Crystal, Symmetry, Method, Result, experiment
C14 Laves phase ZrRu2, -, G0W0 from r2SCAN, G0W0 electron lifetime at 2 eV 5.1 fs; G0W0 electron inelastic scattering length at 2 eV 1.1 nm; G0W0 electron inelastic scattering length at 5 eV 0.6 nm; hot-hole lifetime at 2 eV (G0W0) 4.7 fs; inelastic mean free path (IMFP) of 2 eV holes from G₀W₀ 1.7 nm, -
Ba4In10Sn13, "I-43m, cubic", r2SCAN, net magnetization 0.00 μB per atom, -
CsInTe2, "C2/c, monoclinic", r2SCAN+rVV10, net magnetization 0.00 μB per atom, -
3R-MoSe2, -, HSE06, calculated Eg 1.41 eV, "MoSe2 (R3m): optical gap 1.54 eV (nanostructure, 1 layer, photoluminescence)"